{"formula": "cubic LiCu3TiTe4", "sg": "P-43m", "xc": "HSE06", "calculated band gap [eV]": 1.79, "experiment": "band gap = 1.34 eV (powder, diffuse reflectance)"}
{"formula": "cubic Rb2NaAlCl6", "sg": "Fm-3m", "xc": "LDA", "onset of strong absorption (10 per μm) [eV]": 6.023, "reflectance at 589 nm [%]": 8.948, "refractive index at 589 nm": 1.854, "extinction coefficient at 589 nm": 0.000, "refractive index at 193 nm": 2.332, "extinction coefficient at 193 nm": 0.180}
{"formula": "monoclinic Li2CdSiSe2STe", "sg": "Cm", "xc": "PBEsol", "static permittivity": 9.1}
{"formula": "triclinic La3YAg4Te8", "sg": "P1", "xc": "MACE-MPA-0+D3(BJ) (machine-learned potential)", "transverse speed of sound in a polycrystal [km/s]": 1.728, "elastic Debye temperature [K]": 183.4}
{"formula": "orthorhombic Y2S2Se", "sg": "Immm", "xc": "r2SCAN", "energy of formation [eV per atom]": -2.36}
{"formula": "tetragonal niobium digermanide (NbGe2)", "sg": "I4/mmm", "xc": "LDA", "volume [Å³ per atom]": 15.6}
{"formula": "tetragonal Hf2Ge", "sg": "I4/mcm", "case": "applied [001]–[110] shear of +3%", "xc": "HSE06", "density of states within about 0.2 eV of the Fermi level [states/eV per atom]": 0.327, "energy relative to the unstrained cell [meV/atom]": 5.733, "shear stress [GPa]": 3.283}
{"formula": "NbW2Pd3", "sg": "P4/mmm", "xc": "vdW-DF3-opt2", "density of states within about 0.2 eV of the Fermi level [states/eV per atom]": 0.680}
{"formula": "tetragonal barium aluminum tantalate (Ba2AlTaO6)", "sg": "P4/mmm", "xc": "r2SCAN", "remark": "doubtful", "hole mass (harmonic mean over directions) [m_e]": 1.454}
{"formula": "zircon-type scandium orthovanadate", "sg": "I4_1/amd", "xc": "PBEsol", "volume [Å³ per atom]": 11.7, "experiment": "volume = 11.72 Å³/atom (diffraction)"}
{"formula": "orthorhombic LaYMo2N6", "sg": "Amm2", "xc": "r2SCAN", "energy of formation [eV per atom]": -1.06}
{"formula": "Zr2CSb", "sg": "P63/mmc", "xc": "r2SCAN", "density of states within about 0.2 eV of the Fermi level [states/eV per atom]": 0.483}
{"formula": "In2Al5As7", "sg": "I-4m2", "xc": "PBEsol", "lowest optical phonon at the zone centre (negative if imaginary) [cm⁻¹]": 42.13}
{"formula": "cubic argentous oxide (Ag2O)", "sg": "Fm-3m", "xc": "LDA", "lowest optical phonon at the zone centre (negative if imaginary) [cm⁻¹]": -108.4}
{"formula": "tetragonal Rb2MoF4Br2", "sg": "I4/mmm", "xc": "HISS", "net moment [μB per atom]": 0.22}
{"formula": "tetragonal Mg2CdO3", "sg": "P4_2/mmc", "xc": "r2SCAN", "volume [Å³ per atom]": 16.4}